Calculated properties

[PBEsol] ZrCo₂Si₂ (I4/mmm), +3% uniaxial strain along [001]: average volume per atom = 13 Å³/atom
[SevenNet-0 (machine-learned potential)] ZnCu₇ (P2/m), +0.8% biaxial strain in the (001) plane: average volume per atom = 12 Å³/atom
[PBEsol] fcc elemental iron (remark: not the ground state; doubtful): average volume per atom = 10 Å³/atom [expt.: volume 11.89 Å³/atom (diffraction)]
[SevenNet-0 (machine-learned potential)] CeRu2Si2 (I4/mmm): average volume per atom = 17 Å³/atom [expt.: volume 17.15 Å³/atom (diffraction)]
[revPBE] PdPtRb₄C₄ (P-3m1): average volume per atom = 28 Å³/atom
[r2SCAN+rVV10] B2 MgSc (Pm-3m), +1% uniaxial strain along [110]: average volume per atom = 23 Å³/atom
[PET-MAD-S 1.6 (machine-learned potential)] TiGe2O6 (C2), +2.25% biaxial strain in the (001) plane: average volume per atom = 16 Å³/atom
[PBE+D3(BJ)] cristobalite-type BPO4 (I-4): average volume per atom = 11 Å³/atom [expt.: volume 10.38 Å³/atom (diffraction)]